Benchmark for CuSe2Cl (P21/c)

Band gap
- calculated, DFT-LDA: 0.57 eV
- calculated, r2SCAN+D4: 0.75 eV
- calculated, r2SCAN+rVV10: 0.71 eV
- calculated, HSE06+D3(BJ): 1.56 eV
- calculated, HISS+SOC: 1.90 eV
- calculated, r2SCAN-L: 0.65 eV
- calculated, hybrid DFT (HSE06): 1.54 eV
- calculated, r2SCAN+D3(BJ): 0.73 eV
- calculated, r2SCAN+D3(BJ)-ATM: 0.74 eV
- calculated, rVV10: 0.48 eV
- calculated, PBEsol+D3: 0.63 eV
- lab: 1.45 eV